Computed values

| compound | symmetry | system | method | mean atomic volume [Å^3/atom] | experiment |
|---|---|---|---|---|---|
| ZrTiGe2 | P-6m2 | started as P-6m2 | GGA-PBE | 19.1 | - |
| SnGe2O6 | C2, monoclinic | - | MACE-MPA-0 (machine-learned potential) | 15.7 | - |
| cubic PbTiO3 | Pm-3m | at 12 GPa | r²SCAN | 11.6 | PbTiO3 (P4mm) at ambient pressure: volume = 12.63 Å³/atom (diffraction) |
| rutile vanadium dioxide | P4_2/mnm, tetragonal | -1.2% uniaxial strain along [001] | MACE-MPA-0 (machine-learned potential) | 10.3 | unstrained VO2 (P42/mnm): volume = 9.77 Å³/atom (diffraction) |
| HfNbC2 (hafnium niobium carbide) | C2/c, monoclinic | - | GGA-PBE | 11.8 | - |
| HfZr | P-6m2 | - | GGA-PBEsol | 22.0 | - |
| K2OsCl5Br | I4mm | - | SevenNet-l3i5 (machine-learned potential) | 28.7 | - |
| SnGe2SiO8 | Cmm2 | - | rigid-ion Morse (force field) | 9.7 | - |
| α-quartz silica | - | - | rigid-ion Morse (force field) | 12.7 | volume = 12.56 Å³/atom (298 K, diffraction) |
| Ag2CoMnO4 (silver cobalt manganese oxide) | I-4m2, tetragonal | - | GGA-PBEsol | 11.0 | - |
| Mn3PO7 | R3m, rhombohedral | - | r²SCAN | 11.6 | - |
| lanthanum hexaboride (LaB6) | Pm-3m, cubic | - | BLYP | 10.5 | volume = 10.26 Å³/atom (diffraction) |